Simulation summary

According to DFT (PBE), monoclinic ZrO2 (P21/c) has a volume of 12.0 Å³ per atom. Experiment gives it a volume of 11.72 Å³/atom (diffraction). According to r²SCANh, orthorhombic Li2BeS2 (Fdd2, no. 43) has a volume of 15.2 Å³ per atom. According to r²SCAN+rVV10, monoclinic PdBrCl (Pc, no. 7) has a volume of 23.4 Å³ per atom. At the r²SCAN+U level, orthorhombic NaVF3 (Imma, no. 74) shows a volume of 12.5 Å³ per atom.